Calculated properties

crystal  space group  case  theory  result  measured
ordered Ge0.375Si0.625  R3m  As on the Si site (AsSi) (site 5 of 5), dopant: As, 20%  GGA-PBEsol  calculated energy gap between occupied and unoccupied states 0.000 eV  -
tetragonal lithium metaborate  -  -  rSCAN  calculated lowest direct band-gap energy E_dir 8.182 eV  LiBO2 (P21/c): optical gap = 7.56 eV (vacuum-UV transmission cutoff)